{"formula": "triclinic La9Pd2Pt4", "sg": "P1, triclinic", "xc": "DFT (PBE)", "remark": "doubtful: it includes the strain energy of another functional's geometry", "E_f [eV atom⁻¹]": -0.82}
{"formula": "wolframite-type scandium tantalate", "case": "(010) surface plane, film 5.7 angstroms in thickness", "xc": "WC", "electron affinity χ [eV]": 2.96}
{"formula": "cubic ordered K0.25Rb0.75H", "sg": "Pm-3m, cubic", "xc": "B3LYP", "remark": "doubtful: it includes the strain energy of another functional's geometry", "mixing energy relative to RbH and KH in the Fm-3m structure [meV atom⁻¹]": 6.620}
{"formula": "trigonal ordered Sn0.75Si0.25", "sg": "P3m1, trigonal", "xc": "DFT (PBE)", "calculated bandgap energy [eV]": 0.00}
{"formula": "tetragonal lutetium dihydride", "sg": "I4/mmm, tetragonal", "case": "Y-on-Lu substitution (Y_{Lu}), 1-in-8 doping, with -2% equibiaxial strain parallel to (001)", "xc": "WC", "N(E) within ~0.4 eV of E_F [states/eV per atom]": 0.195}
{"formula": "GaAl3PAs3", "sg": "R3m", "case": "(11-20) surface, 10.0 Å film", "xc": "HSE06 hybrid DFT", "IP [eV]": 5.78}
{"formula": "triclinic ordered Hf0.25Ti0.25Zr0.5O2", "sg": "P-1, triclinic", "xc": "DFT (PBEsol)", "remark": "doubtful", "conduction-band effective mass [m0]": 1.02}
{"formula": "tetragonal Ag2AlF5", "sg": "P4/mmm, tetragonal", "xc": "DFT (PBE)", "E_f [eV atom⁻¹]": -2.17}
{"formula": "WC-type vanadium carbide", "measured": "VC (Fm-3m): volume 9.14 Å³/atom (diffraction)", "xc": "MACE-MPA-0 (machine-learned potential)", "V/N [Å3/atom]": 9.4}
{"formula": "hexagonal ScAuSi", "sg": "P-6m2, hexagonal", "case": "(11-20) surface plane, film 6.3 angstroms in thickness", "xc": "PET-OMAD-S (machine-learned potential)", "surface energy [J/m²]": 1.54}
{"formula": "tetragonal Hf2TiC2O", "sg": "I4/mmm, tetragonal", "case": "(110) surface plane, film 6.8 angstroms in thickness", "xc": "WC", "remark": "doubtful: it includes the strain energy of another functional's geometry", "surface energy [J/m²]": 1.66}
{"formula": "TlSe", "sg": "P63/mmc", "case": "(10-10) surface, 4.5 Å film", "xc": "DFT (PBE)", "work function [eV]": 5.26}